First-principles data

formula, space group, system, theory, remark, mean atomic volume [Å³/atom], experiment
C1 Ge6 Sn1, "P3m1, #156", +0.75% uniaxial strain along [0001], MACE-MPA-0 (machine-learned potential), -, 22.1, -
C1 Si1, "Imm2, #44", -1.6% biaxial strain in the (100) plane, DFT (PBEsol), -, 10.5, unstrained C1 Si1 (R3m): volume = 10.33 Å³/atom (diffraction)
epsilon-Bi2O3, "Pccn, #56", -, DFT (LDA), -, 17.0, "volume = 17.62 Å³/atom (293 K, diffraction)"
O5 Ta2, "C2/m, #12", -, DFT (PBEsol), doubtful: a label or description may not fit the structure that was computed, 17.9, O5 Ta2 (Pmmm): volume = 12.73 Å³/atom (diffraction)
Y3Ge2, R-3m, -, optB88-vdW, -, 29.0, -
Nb1 O6 Pb2 Ti1, "P4/mmm, #123", +2% biaxial strain in the (001) plane, DFT (PBEsol), -, 13.0, -
La2AsTe, R-3m, +0.5% biaxial strain in the (11-20) plane, hybrid DFT (HSE06), -, 31.7, -
Mn2Fe2Ni, I4mm, -, SevenNet-0 (machine-learned potential), -, 10.9, -